Compound, Symmetry, Theory, Result, experiment
Se, "C2/m, No. 12", revPBE, average volume per atom 24 A^3/atom, Se (P21/c): volume = 30.13 Å³/atom (diffraction)
Mg7PbSe6Te2, "Amm2, No. 38", PET-OMat-S (machine-learned potential), isotropic shear modulus μ (Hill approximation) 9.50 GPa; Hill Young's modulus E_H 26.35 GPa; VRH Poisson's ratio 0.388; polycrystalline P-wave velocity 3.691 km s⁻¹; v_t (polycrystal) 1.582 km s⁻¹; θ_D from the mean sound velocity 170.8 K, -